{"formula": "Al7Au2N7", "sg": "P3m1, No. 156", "xc": "DFT (r2SCAN)", "net magnetization [μB per atom]": 0.00}
{"formula": "Cu7Ge2", "sg": "P-62m", "xc": "isotropic Eliashberg theory in r2SCAN", "Tc (iso. Eliashberg, r2SCAN) [K]": 0.0}
{"formula": "MgZnO2", "sg": "R-3m", "case": "temperature: 300", "xc": "hybrid DFT (HSE06)", "c-axis lattice thermal conductivity at 300 K from the Boltzmann transport equation with HSE06 [W m⁻¹ K⁻¹]": 9.55}
{"formula": "WCs2Se2S2", "sg": "Pnma, No. 62", "xc": "DFT (r2SCAN)", "net magnetization [μB per atom]": 0.00}
{"formula": "Bi3Na6K2Rb", "sg": "P-3m1, No. 164", "xc": "r2SCAN+rVV10", "volume per atom [Å³ per atom]": 30.3}
{"formula": "Zn3BeSe4", "sg": "P-43m", "xc": "a fit to the RPA's screening (on r2SCAN's bands)", "reciprocal screening length [Å⁻¹]": 1.24}
{"formula": "Pd6TeO8", "sg": "Fm-3m, No. 225", "xc": "r2SCAN+rVV10", "elastic shear modulus [GPa]": 37, "modulus of elasticity [GPa]": 103}
{"formula": "Ga2Nb3Ta2Hf", "sg": "Pmm2, No. 25", "xc": "DFT (r2SCAN)", "volume per atom [Å³ per atom]": 17.6}
{"formula": "SnBeCu2Se4", "sg": "I-4, No. 82", "xc": "DFT (r2SCAN)", "ρ [g/cm3]": 5.50, "E_compound − E_competing phases [meV atom⁻¹]": 19, "E_coh [eV atom⁻¹]": 3.60}
{"formula": "BeTeO4", "sg": "I-4", "xc": "DFT (r2SCAN)", "ρ [g/cm3]": 3.75, "E_coh [eV atom⁻¹]": 4.38}
{"formula": "NaAlSi6OC4N14", "sg": "P2_1, No. 4", "xc": "PBE0", "computed Eg (direct) [eV]": 6.50, "ρ [g/cm3]": 2.18, "E_compound − E_competing phases [meV atom⁻¹]": 68}
{"formula": "HgSn6", "sg": "Cmcm", "case": "(010) surface", "xc": "r2SCAN+rVV10", "surface energy per unit area [J/m²]": 0.72}
{"formula": "ScTiN2", "sg": "P4/nmm", "xc": "r2SCAN+rVV10", "width of the transparency window above the lowest plasmon [eV]": 0.00, "width of the photon-energy range with indefinite permittivity [eV]": 0.38, "CIE 1976 a,b chroma": 4, "lightness L*": 52, "a* (+ red, − green)": 3, "colour coordinate b*": -3}
{"formula": "WTaNaKO6", "sg": "R3m, No. 160", "xc": "DFT (r2SCAN)", "volume per atom [Å³ per atom]": 12.2}
{"formula": "Mg3Se2O8F2", "sg": "P2_1/c, No. 14", "xc": "hybrid DFT (HSE06)", "net magnetization [μB per atom]": 0.00}
{"formula": "Th3N4", "sg": "I-43d, No. 220", "experimental value": "Th3N4 (α, R-3m): density 10.5 g/cm³", "xc": "r2SCAN+rVV10", "ρ [g/cm3]": 11.33, "E_compound − E_competing phases [meV atom⁻¹]": 92, "E_coh [eV atom⁻¹]": 7.23}
{"formula": "Th2YN", "sg": "P6_3/mmc, No. 194", "xc": "DFT (r2SCAN)", "remark": "the magnetic order is undecided", "net magnetization [μB per atom]": 0.00}
{"formula": "Sn2CuRh2ZrHfLi", "sg": "R3m, No. 160", "xc": "r2SCAN+rVV10", "enthalpy of formation [eV atom⁻¹]": -0.69}
{"formula": "IrNbSi", "sg": "F-43m, No. 216", "xc": "hybrid DFT (HSE06)", "computed E_gap [eV]": 1.15}
{"formula": "CuZr3O", "sg": "Cmcm, No. 63", "xc": "DFT (r2SCAN)", "ρ [g/cm3]": 7.14, "E_compound − E_competing phases [meV atom⁻¹]": 8, "E_coh [eV atom⁻¹]": 6.04, "DOS(EF) [per eV per atom]": 0.74}
{"formula": "Cu4PbSrO4", "sg": "P2/c, No. 13", "xc": "r2SCAN+U", "remark": "with spin-orbit coupling", "E_compound − E_competing phases [meV atom⁻¹]": 43}
{"formula": "TiSeS", "sg": "P-3m1", "case": "temperature: 300", "experimental value": "TiSeS (alloy, P-3m1): thermal conductivity 0.96 W/(m K) (300 K, less the electrons' part)", "xc": "Boltzmann equation in r2SCAN+rVV10", "mean phonon thermal conductivity κph at 300 K calculated using r2SCAN with van der Waals corrections [W m⁻¹ K⁻¹]": 5.91, "lattice thermal conductivity along the least conductive direction at 300 K (BTE, r2SCAN) [W m⁻¹ K⁻¹]": 1.93, "ratio of largest to smallest principal lattice thermal conductivity at 300 K from the phonon Boltzmann equation at the r²SCAN level": 4.09, "mean relative phonon linewidth at 300 K (BTE, r2SCAN) [%]": 3.40}
{"formula": "YPd2Sb", "sg": "Fm-3m", "xc": "DFT (r2SCAN)", "ρ [g/cm3]": 9.05, "E_compound − E_competing phases [meV atom⁻¹]": 118, "E_coh [eV atom⁻¹]": 4.61, "DOS(EF) [per eV per atom]": 0.29}
{"formula": "GaCdHg2Mg4", "sg": "I4/mcm, No. 140", "case": "(1 0 1)-oriented surface", "xc": "DFT (r2SCAN)", "vacuum work function [eV]": 3.94}
{"formula": "TiMoTc2", "sg": "Fm-3m", "xc": "DFT (r2SCAN)", "enthalpy of formation [eV atom⁻¹]": -0.40}
{"formula": "LaV2B6", "sg": "Immm", "xc": "DFT (r2SCAN)", "r2SCAN resistivity of a square wire of width 8 nm at 300 K [micro-ohm cm]": 27.0}
{"formula": "FeSi2O5", "sg": "Cccm, No. 66", "xc": "PBEsol+U", "high-frequency relative permittivity": 2.64, "minimum optical vibrational frequency [1/cm]": 28, "maximum zone-center phonon frequency with LO-TO splitting [1/cm]": 1259, "Pekar factor 1/ε∞ − 1/ε_0": 0.191}
{"formula": "Ni2LaP2", "sg": "I4/mmm, No. 139", "experimental value": "volume 15.47 Å³/atom (diffraction)", "xc": "DFT (r2SCAN)", "volume per atom [Å³ per atom]": 16.1}
{"formula": "Cu6Cr3RhMo4O24", "sg": "R-3", "xc": "r2SCAN, with HSE06's ε∞", "maximum zone-center phonon frequency with LO-TO splitting [1/cm]": 764, "refractive index for light polarised along the slowest principal axis": 2.79}
{"formula": "MgCdSi2As4", "sg": "I-4", "case": "(102) surface", "xc": "DFT (r2SCAN)", "surface energy per unit area [J/m²]": 0.71}
{"formula": "Na2SbAsSe4", "sg": "C2, No. 5", "xc": "hybrid DFT (HSE06)", "computed E_gap [eV]": 0.95}
{"formula": "1T-TiTe2", "sg": "P-3m1", "xc": "DFT (r2SCAN)", "net magnetization [μB per atom]": 0.00}